First-principles data

HSE06 hybrid DFT predicts that Ag$_{7}$Zn$_{3}$ (No. 12) (-2% (001) biaxial strain) has a density of states within about 0.2 eV of the Fermi level of 0.228 states/eV per atom, an energy relative to the unstrained cell of 4.748 meV/atom and a mean in-plane stress, positive in tension of -2.209 GPa.
DFT (PBEsol) predicts that Hf$_{3}$TiC$_{2}$Se$_{2}$ (No. 164) has a density of states within about 0.4 eV of the Fermi level of 0.216 states/eV per atom.
As measured, Y2SiO5 (C2/c) has an optical gap of 6.69 eV (8 K). HSE06 hybrid DFT gives Y$_{2}$SiO$_{5}$ (No. 62) a theoretical band gap of 6.20 eV.
PBEsol+DMFT predicts that Nb4Mo2Co7 (R3m) has a largest lasting moment of a d shell in the paramagnet of 0.481 μB, a largest instantaneous moment of a d shell of 1.796 μB and a mass enhancement of the quasiparticles of 1.373.
r2SCAN meta-GGA gives CoPtGa$_{8}$ (No. 65) (in the unit cell of CoPtSn$_{8}$) a mean distance to the nearest neighbour of 2.576 Å and a mean distance from the Ga site to its 2 nearest neighbours of 2.643 Å.
SevenNet-l3i5 (machine-learned potential) predicts that SrAu$_{2}$BiF$_{8}$ (No. 2) has a shear modulus (Hill average) of 10.04 GPa, a Young's modulus (Hill average) of 27.35 GPa, a Poisson's ratio (Hill average) of 0.363, a longitudinal speed of sound in a polycrystal of 2.626 km/s, a transverse speed of sound in a polycrystal of 1.218 km/s and an elastic Debye temperature of 158.1 K.
HSE06 hybrid DFT predicts that Ca$_{4}$MgZn$_{3}$Ge$_{4}$ (No. 44) (remark: doubtful: it includes the strain energy of another functional's geometry) has an energy of formation of -0.52 eV per atom.
PET-OMAD-S (machine-learned potential) gives CoPSe (No. 198) (in the unit cell of CoPS) a shear modulus (Hill average) of 127.3 GPa, a Young's modulus (Hill average) of 323.4 GPa, an elastic constant C11 of 454.6 GPa, an elastic constant C12 of 124.1 GPa, an elastic constant C44 of 106.8 GPa and a Poisson's ratio (Hill average) of 0.270.
r2SCAN+SOC gives LiCrTe$_{2}$ (No. 164) (↑↑↓ spin order) a net moment of 0.25 μB per atom.
vdW-DF gives Ti$_{2}$Rh$_{3}$ (No. 71) a density of states within about 0.2 eV of the Fermi level of 0.702 states/eV per atom.
DFT (PBEsol) gives In$_{2}$Ga$_{3}$P$_{4}$As (No. 8) (at 2 gigapascals) a mean electron mass of 0.08 electron masses.
MACE-MPA-0 (machine-learned potential) predicts that Mg$_{3}$CdBeSeTe$_{4}$ (No. 8) has a lowest optical phonon at the zone centre (negative if imaginary) of 31.01 cm⁻¹.